First-principles data

IrSrNaH₆ [F-43m, cubic] by r2SCAN → static εr 7.9
Ti2VAlC2 [P3m1], on the lattice of Ti2NbAlC2 by HSE03 → calculated bandgap energy 0.00 eV
Zn₄SnSe₅ [I-4, tetragonal] by HSE06 (remark: without LO-TO splitting) → maximum zone-center phonon frequency (no LO-TO splitting) 206 cm^-1
LiPd₇ [Fm-3m, cubic] by PET-MAD-S 1.6 (machine-learned potential) (remark: without LO-TO splitting) → maximum zone-center phonon frequency (no LO-TO splitting) 319 cm^-1
Ba4CaTe5 [I4/mmm], +1.6% biaxial strain in the (110) plane by r2SCAN → mean atomic volume 43.1 A^3/atom
HgGa4P4Te [R3m], -3.6% biaxial strain in the (0001) plane by OFR2 → mean atomic volume 21.2 A^3/atom
AuCaBaP [F-43m, cubic] by PBEsol (remark: doubtful) → static εr 47.7
NaAlI4 [I-4] by HSE06 → calculated bandgap energy 4.83 eV
ZnCaSe₂ [R-3m, rhombohedral] by r2SCAN+D3(BJ) → electron effective mass 0.35 m_0
inverse perovskite BaLiF₃ by r2SCAN → calculated minimum direct band gap 7.397 eV [experimental value: band gap = 9.8 eV]
ZnCd₂MgTe₄ [Amm2, orthorhombic] by r2SCAN+D4 (remark: doubtful: it includes the strain energy of another functional's geometry) → heat of formation -0.66 eV atom⁻¹
Pd2Ga2Ge [P-3m1] by HSE06 (remark: without LO-TO splitting) → maximum zone-center phonon frequency (no LO-TO splitting) 216 cm^-1
TiAgNaF₆ [P312, trigonal] by HSE06 (remark: without LO-TO splitting) → maximum zone-center phonon frequency (no LO-TO splitting) 593 cm^-1
LaKS₂ [R-3m, rhombohedral] by SOGGA → lowest q = 0 optical phonon frequency ν_opt (minus sign if imaginary) 96.74 cm^-1
Li₂SiSSe₂ [Cmc2₁, orthorhombic] by r2SCAN → electron effective mass 0.57 m_0
Al₃Cu [Pm-3m, cubic] by r2SCAN → calculated bandgap energy 0.00 eV
ordered Ga₀.₅Al₀.₅P [R3m, rhombohedral] by GFN1-xTB (tight binding) (remark: without LO-TO splitting) → maximum zone-center phonon frequency (no LO-TO splitting) 371 cm^-1
ZnMoTi₂ [Fm-3m, cubic] by r2SCAN → bulk resistivity at room temperature 36.7 micro-ohm cm
NaLi2Zr3Rh3Sn3 [Imm2] by r2SCAN → mean atomic volume 17.2 A^3/atom
Al₂Nb [P6/mmm, hexagonal] by r2SCAN → mean atomic volume 16.2 A^3/atom
RuMo₃ [Pm-3n, cubic] by HSEsol+SOC → mean atomic volume 14.7 A^3/atom
chalcopyrite SnCdAs₂ [I-42d, tetragonal] by PET-OMAD-S+D3(BJ) (machine-learned potential) → lowest q = 0 optical phonon frequency ν_opt (minus sign if imaginary) 39.80 cm^-1
GaAlAu₄Mg₂Ca₂ [C222, orthorhombic], -1.5% biaxial strain in the (010) plane by MVS → calculated bandgap energy 0.00 eV
Ga₂InTe₂ [R3m, rhombohedral] by SG4 → mean atomic volume 25.3 A^3/atom
SnTi₃ [Pm-3m, cubic], -0.5% uniaxial strain along [111] by PET-MAD-S 1.6 (machine-learned potential) → mean atomic volume 17.9 A^3/atom
InTa₃B [Pm-3m, cubic], on the lattice of Zr3InB by optPBE-vdW → N(E) within ~0.2 eV of EF 1.311 states/eV per atom
HgCs₂Te₂ [I4/mmm, tetragonal] by HSE06 → calculated bandgap energy 2.43 eV
tellurobismuthite (Bi₂Te₃), at 6 GPa by PET-OMAD-S+D3(BJ) (machine-learned potential) → mean atomic volume 28.5 A^3/atom [experimental value: Bi2Te3 (R-3m) at ambient pressure: volume = 33.87 Å³/atom (diffraction)]
SnMoS₃Se [C2/m, monoclinic], on the lattice of ZrSnS3Se by HSE06 → N(E) within ~0.4 eV of EF 0.360 states/eV per atom
Co₂MnLa [R-3m, rhombohedral] by SevenNet-0 (machine-learned potential) → bulk modulus B 92 GPa
AlIn2Se2P2 [C2/m] by r2SCAN → theoretical density 5.105 g/cm^3, mean nearest-neighbor separation 2.581 Å, a 11.88 Å, lattice parameter b 3.809 Å, lattice constant c 6.940 Å, β (conventional cell) 99.10 degrees
BS [P-3m1, trigonal] by HSE06 (remark: doubtful: it includes the strain energy of another functional's geometry) → relative energy E_rel (reference: R3m structure) -4.97 meV per atom